ZnNi3N [Pm-3m] / DFT (PBE) (remark: without LO-TO splitting) / highest-frequency Γ mode without LO–TO splitting: 578 cm⁻¹
AlGa2P3 [P3m1], under biaxial strain of +1.2% in the (0001) plane / DFT (PBEsol) / strain energy Es: 3.440 meV atom⁻¹ / mean in-plane normal stress in the tension-positive convention: 2.233 GPa
HgPbTe2 [R-3m], under an applied pressure of 2 GPa / DFT (PBEsol) / D(E) averaged from about 0.2 eV below to about 0.2 eV above EF: 0.347 states/eV per atom / mean Fermi speed: 7.558 10⁵ m/s
TaHfSi [Pnma] / MACE-MPA-0 (machine-learned potential) / arithmetic mean of the Voigt and Reuss shear moduli: 100.7 GPa / E_Hill: 255.3 GPa / Poisson's ratio (Voigt–Reuss–Hill average): 0.267 / polycrystalline longitudinal sound velocity: 5.080 km s⁻¹ / transverse elastic wave velocity in the polycrystal: 2.863 km s⁻¹ / elastic Debye temperature θD: 365.6 K
Cd6Se5Te [Cm], under biaxial strain of +1.5% in the (010) plane / DFT (PBEsol) / cell volume per atom: 29.6 A^3/atom
Sn8AuSb [C222] / DFT (PBEsol) / cell volume per atom: 27.3 A^3/atom
Co2GeSi [P21], +2.25% shear strain between [010] and [001] / DFT (PBEsol) / ⟨dNN⟩: 2.318 Å / shortest Ge–X distance (X in the first shell): 2.338 Å / longest Ge bond length in the first coordination shell: 2.830 Å
WSnSe4, atomically thin sheet / WC / D(E) averaged from about 0.2 eV below to about 0.2 eV above EF: 0.274 states/eV per atom
Au3Y [Pm-3m] / PET-OMat-S (machine-learned potential) / bulk modulus B0: 111 GPa
Ga6P5As [Pmm2] / HSE06@PBE / calculated Eg: 2.08 eV
Pd6FeMn [P4/mmm] / DFT (PBEsol) / D(E) averaged from about 0.2 eV below to about 0.2 eV above EF: 0.722 states/eV per atom / spin polarisation of the electronic states near the Fermi level: -11.09 % / largest atomic spin magnetic moment: 3.833 μB
WS2 [P6_3/mmc], uniaxially strained by +2% along [11-20] / PET-OMAD-S+D3(BJ) (machine-learned potential) (remark: without LO-TO splitting) / highest-frequency Γ mode without LO–TO splitting: 435 cm⁻¹ [experiment: WS2 (P63/mmc): highest zone-centre phonon = 438 cm⁻¹ (at 300 K, by infrared reflectance, on a pressed pellet)]
Mn2GdSrO6 [Cmmm] / PBE+U / ΔEf: -2.73 eV per atom
Al3PAsSb [Cm], on the lattice of Ga3PAsSb / DFT (PBEsol) / calculated minimum vertical band gap: 0.748 eV
W2TaN3 [I4/mmm] / PET-OMat-S (machine-learned potential) / c44: 21.91 GPa / Poisson's ratio (Voigt–Reuss–Hill average): 0.369
PtZrSSe3 [P3m1] / PBE+D3(BJ) / cell volume per atom: 21.8 A^3/atom
GaN [P6_3/mmc], at the lattice parameters of AlN / GW (G₀W₀@LDA) / calculated minimum vertical band gap: 3.747 eV [experiment: unstrained GaN (P63mc): band gap = 3.36 eV (bulk)]
YLiTe2 [R-3m] / PW91 / conduction-band effective mass: 0.37 mₑ
Ga3P2As [P3m1], at the lattice parameters of In3P2As / DFT (PBEsol) / arithmetic mean of the Voigt and Reuss shear moduli: 33.22 GPa / E_Hill: 65.46 GPa / c11: 66.64 GPa / c12: -0.20 GPa / c13: -3.08 GPa / c33: 70.18 GPa
Cs2TaNbO6 [Fm-3m] / DFT (PBEsol) / lowest q = 0 optical phonon frequency ν_opt (minus sign if imaginary): -286.3 cm⁻¹ / average high-frequency dielectric constant: 7.005 / zero-frequency electronic refractive index (directional average): 2.647 / optical anisotropy Δn (ne − no): 0.000
In2Ag2GeS6 [Cc], applied [010]–[001] shear of +3.38% / HSEsol / calculated Eg: 1.84 eV [experiment: unstrained In2Ag2GeS6 (monoclinic, Cc): band gap = 2.3 eV]
MoW2SnS8 [P3m1], uniaxially strained by -1% along [11-20] / r2SCAN+D3(BJ) / ⟨ε⊥⟩: 0.207 %
orthorhombic perovskite NbKO3, applied [001]–[010] shear of +3% / revPBE / strain energy Es: 0.202 meV atom⁻¹ / shear stress τ: 0.235 GPa
W4S3Se5 [Cm], [010] axis strained by +3%, remaining dimensions unchanged / PBE+D3(BJ) / ⟨dNN⟩: 2.461 Å / shortest Se–X distance (X in the first shell): 2.523 Å / longest Se bond length in the first coordination shell: 2.549 Å
Sn2Ti2S5Se3 [Pm], at the lattice parameters of Zr2Sn2S5Se3 / DFT (r2SCAN) / D(E) averaged from about 0.4 eV below to about 0.4 eV above EF: 0.216 states/eV per atom
PtS [P42/mmc] / MACE-MPA-0 (machine-learned potential) / cell volume per atom: 19.1 A^3/atom [experiment: volume = 18.36 Å³/atom (diffraction)]
GdGa3O6 [Cm] / DFT (PBEsol) / ΔEf: -2.28 eV per atom
CuAgTi2 [P4mm] / DFT (PBEsol) / cell volume per atom: 15.1 A^3/atom
NbHf2VC4 [Pmmm] / DFT (PBEsol) / D(E) averaged from about 0.2 eV below to about 0.2 eV above EF: 0.393 states/eV per atom
AsI3 [R-3], uniaxially strained by +1% along [1-100] / LAK / hole conductivity effective mass (directional harmonic mean): 1.744 mₑ
W3TaS4Se4 [P3m1], applied [1-100]–[11-20] shear of +3.6% / DFT (LDA) / calculated Eg: 0.00 eV
V2AlC MAX phase [P63/mmc], +2.4% uniaxial strain along [11-20], other dimensions held / DFT (PBEsol) / calculated Eg: 0.00 eV [experiment: unstrained V2AlC (MAX phase, P63/mmc): band gap = 0 eV (a metal, no gap)]